Computed values

With hybrid DFT (HSE06), we obtain for MgCdS<sub>2</sub> in I-42d, #122 a calculated band gap of 3.23 eV.
With r²SCAN+U, we obtain for LiNiO<sub>2</sub> (lithium nickel oxide) in C2/m, #12 a calculated band gap of 0.63 eV. As measured, LiNiO2 (R-3m) has a band gap of 0.4 eV (powder).
With DD-r²SCANH with spin-orbit coupling, we obtain for TlInF<sub>6</sub> in R-3, #148 a calculated band gap of 7.38 eV.
With hybrid DFT (HSE06), we obtain for delta-lithium aluminate a calculated band gap of 8.10 eV.
Calculations on BaPdAs<sub>2</sub>O<sub>7</sub> in C2/m, #12 with hybrid DFT (HSE06) yield a calculated band gap of 3.31 eV.
Calculations on LaBiO<sub>4</sub> in Cmc2<sub>1</sub>, #36 with hybrid DFT (HSE06) yield a calculated band gap of 2.44 eV.
With DFT (r2SCAN), we obtain for Zn<sub>3</sub>AlSbTe<sub>3</sub> in Pmn2<sub>1</sub>, #31 a calculated band gap of 1.64 eV.
Calculations on Al<sub>2</sub>H<sub>3</sub>F<sub>3</sub> in R32, #155 with DD-r²SCANH yield a calculated band gap of 7.81 eV.
Calculations on NaMgScTeSe2 in Imm2 with hybrid DFT (HSE06) yield a calculated band gap of 1.49 eV.
With hybrid DFT (HSE06), we obtain for barium nickelate (BaNiO₃) in Pnma a calculated band gap of 3.28 eV.
Calculations on NaNO in P2<sub>1</sub>/c, #14 with r²SCAN+rVV10 yield a calculated band gap of 3.74 eV.
Calculations on SnS<sub>2</sub> (tin disulfide) in P-3m1, #164 with hybrid DFT (HSE06) yield a calculated band gap of 2.50 eV. Measurements on it find a band gap of 2.22 eV (CdI2 type, single crystal, 300 K, indirect, allowed transitions, optical absorption).
With DFT (r2SCAN), we obtain for TlPb6NiSbSi6O21 in R-3 a calculated band gap of 2.57 eV.
Calculations on LiScPb in F-43m, #216 with DFT (r2SCAN) yield a calculated band gap of 0.92 eV.
Calculations on KSnSb in R3m, #160 with hybrid DFT (HSE06) yield a calculated band gap of 0.83 eV. In experiments on KSnSb (P63mc), the band gap is 0.54 eV (powder, diffuse reflectance).
Calculations on MgBeS2 in I-42d with GW (G0W0 from r²SCAN) yield a calculated band gap of 5.10 eV.